DFT results

| crystal | symmetry | case | functional | remark | result | observed |
|---|---|---|---|---|---|---|
| TiNbWAl intermetallic | No. 99 | under an applied pressure of 7.5 GPa | r²SCAN | - | volume change -4.049 % | - |
| gallium indium nitride (GaInN₂) | No. 31 | - | PBEsol | - | computed direct band gap 0.298 eV | In0.5Ga0.5N (alloy, wurtzite, P63mc): band gap 1.75 eV (film, 295 K, optical absorption) |
| copper silver germanide (Cu₄Ag₄Ge) | No. 139 | - | HSE06 | doubtful | density of electronic states g(E) within roughly 0.2 eV on either side of the Fermi level 0.203 states/eV per atom | - |
| HfTaNbAu | I4/mmm | - | r²SCAN | - | average volume per atom 18.5 Å^3/atom | - |
| As1 B4 P1 Sb2 | No. 25 | under an applied pressure of 6 GPa | PBEsol | without LO-TO splitting | top zone-centre optical mode 728 1/cm | - |
| Ca1 Ge2 Ir2 | No. 139 | - | r²SCAN | - | density 10.22 g/cc; average nearest-neighbor distance ⟨dNN⟩ 2.638 Å; a 4.285 Å; c-axis lattice parameter 10.08 Å; average nearest-neighbor distance at the 4-coordinate Ge site 2.475 Å | - |
| At1 Ba2 Cs1 O6 | No. 148 | - | HISS | - | average volume per atom 19.5 Å^3/atom | - |
| B1 N1 | No. 42 | biaxial ε∥ = -1%, (010) plane | r2SCAN+rVV10 | - | longest B–X distance (X = first-shell neighbor) 1.430 Å; out-of-plane strain normal to (010) -0.124 % | - |